Computed values

When Sb substituting for Te (site 1 of 3) in Hg6SSe2Te3 [P1] (1 in 9) is calculated with HSE06, the substitution energy is 1.27 eV.

We ran r2SCAN+D3(BJ) on a nanosheet of In2Po5 [No. 12] (2-layer stack) and found that its hole mass (harmonic mean over directions) is 0.416 m_e.

We ran r2SCAN+rVV10+SOC on Pt3Pd2Zn4 [No. 164] and found that its density of states within about 0.2 eV of the Fermi level is 0.271 states/eV per atom.

When the (110) surface of K2YO6I [No. 225] (t_film = 5.8 Å) is calculated with HSE06, the electron affinity is 2.89 eV.

We ran GGA-PBEsol on Si substituting for C in La6In2CO [Fm-3m] (1 in 4) and found that its density of states within about 0.4 eV of the Fermi level is 0.626 states/eV per atom.

When CrNi2Rh [No. 123] is calculated with PBEsol+DMFT, the largest lasting moment of a d shell in the paramagnet is 2.361 μB and the largest instantaneous moment of a d shell is 3.013 μB.

When Mg3Au2Zn [No. 123] is calculated with r2SCAN+SOC (remark: doubtful: it includes the strain energy of another functional's geometry), the formation energy is -0.44 eV/atom.

When Ge3SeS2 [No. 46] is calculated with rev-vdW-DF2, the density of states within about 0.4 eV of the Fermi level is 0.091 states/eV per atom and the energy of mixing from GeS and GeSe in the Amm2 structure is 2.213 meV/atom.

When a lead dopant on a cadmium site (Pb_Cd) (site 4 of 4) in MgCd4S3Se2 [No. 8] (site fraction 1/16) is calculated with r²SCAN, the substitution energy is 0.94 eV.

We ran HISS on the (100) surface of Sr2ZnPAs [No. 36] (t_film = 6.3 Å) and found that its ionization energy is 3.95 eV.

We ran HSE12 on beta-manganese(II) pyrovanadate [No. 12] and found that its largest spin moment on one atom is 4.537 μB. In experiments on Mn2V2O7 (alpha, triclinic, P-1), the ordered moment is 5.19 μB (single crystal, for Mn, 4 K, single-crystal neutron diffraction refinement).

We ran GGA-PBEsol on CsAuS2 [P4/mbm] and found that its hole mass (harmonic mean over directions) is 1.056 m_e, its shear modulus (Hill average) is 12.68 GPa, its Young's modulus (Hill average) is 32.66 GPa, its elastic constant C11 is 32.77 GPa, its elastic constant C12 is 14.81 GPa and its elastic constant C13 is 12.96 GPa.